WMoIrCu in Pmm2, at 5 GPa
functional: DFT (PBEsol)
theoretical band-gap energy: 0.00 eV

CuMnO2 in P-1, +2% uniaxial strain along [100], other dimensions held
functional: DFT (r2SCAN)
hole conductivity effective mass (directional harmonic mean): 2.257 mₑ
largest local spin magnetic moment μ$_{spin}$: 3.724 μ_B
σ$_{uniaxial}$ (tensile > 0): 4.977 GPa
experiment: unstrained CuMnO2 (triclinic low-temperature crednerite (C-1 setting), P-1): ordered moment = 3.03 μB (for Mn, 4 K, neutron powder diffraction)

XeC$_2$O$_4$F$_2$ in C2/m, -4.5% biaxial strain in the (100) plane
functional: HSE06+D3(BJ)
theoretical band-gap energy: 5.42 eV

Mn-Mo compound MnMo in P4/nmm
functional: PBEsol+SOC
remark: not the ground state
density of states N(E) averaged over approximately E$_F$ ± 0.2 eV: 1.110 states/eV per atom
largest local spin magnetic moment μ$_{spin}$: 1.479 μ_B
largest orbital moment magnitude on any atom: 0.005 μ_B

Al$_4$NP$_2$Sb in Amm2
functional: DFT (r2SCAN)
unit-cell parameter a: 3.728 angstrom
lattice parameter b: 7.706 angstrom
lattice constant c: 10.83 angstrom
ρ$_{calc}$: 3.263 g cm⁻³
mean nearest-neighbour (NN) spacing: 2.178 angstrom
shortest center-to-vertex distance in the N coordination polyhedron: 1.971 angstrom

InAl5As3P3 in P3m1, -1.5% uniaxial strain along [11-20]
functional: GFN1-xTB (tight binding)
volume: 22.2 Å³ per atom

Zn-Pd compound ZnPd$_3$ in P6$_3$/mmc
functional: PET-OMat-S (machine-learned potential)
volume: 15.0 Å³ per atom

In3AlGa2As3Sb3 in P31m
functional: DFT (PBEsol)
volume: 28.5 Å³ per atom

MoPd3Si2 in P4/mmm
functional: DFT (PBEsol)
formation energy per atom: -0.25 eV/atom

t-hafnium dioxide, +1.6% uniaxial strain along [110], other dimensions held
functional: GLLB-SC
remark: doubtful
hole conductivity effective mass (directional harmonic mean): 1.592 mₑ

Co-Pt-Ni compound Co$_2$Pt$_6$Ni in Fmmm
functional: DFT (PBEsol)
density of states N(E) averaged over approximately E$_F$ ± 0.2 eV: 0.984 states/eV per atom
spin polarisation in the vicinity of the Fermi level: -44.58 %
largest local spin magnetic moment μ$_{spin}$: 1.982 μ_B

FePtNi14 in Amm2, -1.5% biaxial strain in the (100) plane
functional: DFT (PBEsol)
magnetization M: 0.71 μB per atom

Ge2SeTe in P21/m, +2.25% shear strain between [100] and [010]
functional: r2SCAN+rVV10
strain energy per atom: 2.105 meV/atom
tangential stress: 1.164 GPa

IrCo2PdGa4 in C2
functional: HSEsol
density of states N(E) averaged over approximately E$_F$ ± 0.4 eV: 0.254 states/eV per atom
spin polarisation in the vicinity of the Fermi level: -3.58 %
largest local spin magnetic moment μ$_{spin}$: 1.654 μ_B

V$_2$Pt$_3$S$_4$Se$_6$ in P3m1
functional: rev-vdW-DF2
density of states N(E) averaged over approximately E$_F$ ± 0.4 eV: 0.488 states/eV per atom
spin polarisation in the vicinity of the Fermi level: 64.71 %
largest local spin magnetic moment μ$_{spin}$: 1.328 μ_B

Al$_6$Se$_5$S in P3m1, +3% biaxial strain in the (0001) plane, other dimensions held
functional: rev-vdW-DF2
hole conductivity effective mass (directional harmonic mean): 0.426 mₑ
strain energy per atom: 15.04 meV/atom
average in-plane stress (σ$_{xx}$ + σ$_{yy}$)/2 (tensile > 0): 3.154 GPa

hafnium zirconium nickel antimonide (Hf$_3$Zr$_3$NiSb$_2$) in P$\bar{6}$2m
functional: PET-OMat-S (machine-learned potential)
single-crystal elastic constant C44: 72.16 GPa
Hill-averaged Poisson ratio: 0.289
polycrystalline longitudinal sound velocity: 4.471 km/s
polycrystalline shear wave velocity: 2.434 km/s
Debye temperature from elastic constants: 292.5 K

Nb3Au in Pm-3n, +3% biaxial strain in the (111) plane
functional: hybrid DFT (HSE06)
density of states N(E) averaged over approximately E$_F$ ± 0.2 eV: 1.017 states/eV per atom

Ag-Al compound AgAl$_4$ in R$\bar{3}$m, -1.2% uniaxial strain along [1-100]
functional: hybrid DFT (HSE06)
density of states N(E) averaged over approximately E$_F$ ± 0.2 eV: 0.255 states/eV per atom
strain energy per atom: 1.260 meV/atom
σ$_{uniaxial}$ (tensile > 0): -1.670 GPa

aluminium monosulfide in Pnnm
functional: TASK
hole conductivity effective mass (directional harmonic mean): 1.110 mₑ

C$_4$H$_{12}$Cl$_6$O$_4$Ta$_2$ in P$\bar{1}$
functional: r2SCAN+D3(BJ)-ATM
formation energy per atom: -0.98 eV/atom

PCl2 in P-1
functional: PET-OMAD-S+D3(BJ) (machine-learned potential)
Voigt–Reuss–Hill shear modulus: 7.02 GPa
E$_{Hill}$: 17.23 GPa
Hill-averaged Poisson ratio: 0.227

CsCl-type TiAu, at 5 GPa
functional: LDA (VWN)
magnetization M: 0.00 μB per atom

Hf6Ga2C in P4/mmm, on the lattice of Ti6Ga2C
functional: rSCAN
density of states N(E) averaged over approximately E$_F$ ± 0.2 eV: 0.573 states/eV per atom

perovskite cadmium titanium oxide in Pnma, -1.6% uniaxial strain along [001]
functional: DFT (PBEsol)
remark: doubtful
conduction-band effective mass: 0.83 mₑ

Pt$_2$SiSn in Fdd2, on the lattice of Pt2GeSn
functional: MACE-MPA-0 (machine-learned potential)
bulk modulus B: 96 GPa

Eu2H3Cl in P-3m1, +1.6% biaxial strain in the (0001) plane
functional: PBEsol+SOC
largest local spin magnetic moment μ$_{spin}$: 6.587 μ_B
largest orbital moment magnitude on any atom: 0.113 μ_B

AlGaSe$_2$Te in R3m, at 8 GPa
functional: DFT (LDA)
density of states N(E) averaged over approximately E$_F$ ± 0.2 eV: 0.231 states/eV per atom

Cr-Ru-Al compound Cr$_2$Ru$_3$Al in P4/mmm
functional: DFT (r2SCAN)
magnetization M: 0.56 μB per atom

tolbachite (cupric chloride)
functional: DFT (LDA)
formation energy per atom: -0.73 eV/atom
experiment: formation enthalpy = -220.1 kJ/mol (298 K)

SiSn in I$\bar{4}$, +0.8% biaxial strain in the (001) plane
functional: hybrid DFT (HSE06)
unit-cell parameter a: 9.522 angstrom
lattice constant c: 5.947 angstrom
ρ$_{calc}$: 4.521 g cm⁻³
mean nearest-neighbour (NN) spacing: 2.519 angstrom
shortest center-to-vertex distance in the Sn coordination polyhedron: 2.607 angstrom
d$_{max}$ from Sn to its first coordination shell: 2.789 angstrom

Ba$_2$SH$_2$ in I4/mmm, on the lattice of Ra2SH2
functional: SCAN0
strong-absorption onset (α = 10 μm⁻¹): 4.834 eV
optical reflectivity at a wavelength of 589 nm: 11.19 %
optical constant n at 589 nm: 2.005
589 nm extinction coefficient: 0.000
optical constant n at 193 nm: 2.776
193 nm extinction coefficient: 1.052